Within r2SCAN+U, RbCoO2 (Pna21) is found to have an energy by which the lowest altermagnetic ordering is favored over its best non-AM competitor of 54.6 meV per magnetic atom, a mean altermagnetic band splitting of 0.014 eV and a maximal altermagnetic spin-splitting energy of 0.17 eV.

orthorhombic Mn3Se2S (Cmcm, No. 63) was studied in PBE, unrelaxed, where its average altermagnetic spin splitting (PBE) equals 0.210 eV, its maximal altermagnetic spin-splitting energy at the GGA-PBE level equals 0.93 eV and its max. site magmom (PBE) equals 4.07 Bohr magnetons.

tetragonal Na3TaS4 (P-421c, No. 114) was studied in PBE, where its mean atomic volume equals 23.8 Å^3/atom.

orthorhombic CeOF2 (Pnma, No. 62) was studied in r2SCAN, where its shear modulus of elasticity equals 38.4 GPa and its modulus of elasticity in tension equals 95.7 GPa.

Mg2H3(BH4) (C2) was studied in HSE06, where its E_form equals -0.19 eV/atom.

Within RPBE, tetragonal Ra2SrMoO6 (I4/m, No. 87) (compare: mixture) is found to have a V_0 (RPBE) of 17.17 Å^3/atom and a RPBE enthalpy of formation ΔH_f at 0 K of -2.387 eV/atom.

Within HSE06, cubic LuSc3N4 (Pm-3m, No. 221) is found to have a computed direct band gap of 0.81 eV.

Within r2SCAN+rVV10, monoclinic TiS3 (P21/m, No. 11) is found to have a density of 3.22 g cm⁻³, a decomposition energy ΔE_d (compound minus competing phases) of -25 meV per atom and an E_coh of 4.70 eV/atom. In the lab, it shows a density of 3.22 g/cm³ (pycnometry).

Within r2SCAN+U, cubic NiInF3 (Pm-3m, No. 221) is found to have a mean atomic volume of 13.6 Å^3/atom.

Within r2SCAN, hexagonal EuIn2 (P63/mmc, No. 194) is found to have a density of 7.50 g cm⁻³, an E_coh of 2.97 eV/atom and a Fermi-level density of states of 0.16 per eV per atom.

orthorhombic Li2GeO3 (Cmc21, No. 36) (compare: structure) was studied in LDA, where its DFT-LDA atomic volume equals 10.09 Å^3/atom and its LDA formation energy equals -2.235 eV/atom. In experiments on it, the volume is 10.66 Å³/atom (diffraction).

cubic BaSrBiFeO6 (F-43m, No. 216) was studied in r2SCAN+U, where its density equals 7.08 g cm⁻³.

orthorhombic KNaCu2O4 (Cmcm, No. 63) was studied in r2SCAN+rVV10, where its mean atomic volume equals 13.2 Å^3/atom.

Within r2SCAN, Mg2Mn3Si5N10 (Cm) is found to have a magnetic moment of 0.00 μ_B/atom.

monoclinic MnCl2 (Cm, No. 8) was studied in PBE, where its magnetic moment equals 0.00 μ_B/atom.

hexagonal RbMnCl3 was studied in r2SCAN+U, where its E_form equals -1.92 eV/atom. Measurements on RbMnCl3 (P63/mmc) find a formation enthalpy of -224.7 kcal/mol (hexagonal, hexagonal BaTiO3 type, 298 K, solution calorimetry).

hexagonal RbPbSb (P63mc, No. 186) was studied in HSEsol, where its mean atomic volume equals 39.2 Å^3/atom.

cubic RbBi3F10 (Fm-3m, No. 225) was studied in r2SCAN, where its mean atomic volume equals 15.5 Å^3/atom.

Within r2SCAN, cubic Ni2AlSi3 (Pn-3m, No. 224) is found to have a magnetic moment of 0.00 μ_B/atom.

tetragonal BaCuSeF (P4/nmm, No. 129) was studied in HSE06, where its computed E_gap equals 2.61 eV. In experiments on it, the band gap is 3.0 eV (optical measurement).

Within PBE, orthorhombic EuGdCuTe3 (Cmcm, No. 63) is found to have a max. atomic moment of 6.87 Bohr magnetons, a saturation magnetization of 0.00 T and an energy by which FM order is favored over the best competing order of -12 meV per magnetic atom.

Within HSE06, GdAlO3 (R-3c) is found to have a computed E_gap of 6.57 eV. As measured, GdAlO3 (Pnma) has an optical gap of 7.08 eV (host exciton energy).

orthorhombic CuNiS6 (P21212, No. 18) was studied in r2SCAN+rVV10, where its computed E_gap equals 0.00 eV.

LiCdCrF6 (P-31c) was studied in r2SCAN+U, where its E_form equals -2.92 eV/atom.

Within HSE06, rhombohedral perovskite CsGeCl3 is found to have a computed direct band gap of 2.81 eV.

Within r2SCAN+U, monoclinic ZrMoI2Cl5 (P2/c, No. 13) is found to have a magnetic moment of 0.00 μ_B/atom.

Within PBE, RbCd(NO2)3 (R3) is found to have a computed direct band gap of 2.40 eV.

Tl2AgPdF6 (Fm-3m) was studied in r2SCAN, where its E_form equals -1.67 eV/atom.

orthorhombic KSrBi (Pnma, No. 62) was studied in HSE06, where its computed E_gap equals 1.28 eV.

Within r2SCAN+rVV10, monoclinic Cs2HgSiO4 (C2, No. 5) is found to have a density of 6.29 g cm⁻³, a decomposition energy ΔE_d (compound minus competing phases) of 36 meV per atom and an E_coh of 4.30 eV/atom.

Within r2SCAN, KAgBi (P63/mmc) is found to have a max. atomic moment of 0.14 Bohr magnetons, a saturation magnetization of 0.06 T, a magnitude of the spin polarisation of the Fermi-level density of states of 55 % and an energy by which FM order is favored over the best competing order of 6 meV per magnetic atom.

monoclinic LiFeTiO4 (Cm, No. 8) was studied in r2SCAN+U, where its mean atomic volume equals 10.5 Å^3/atom.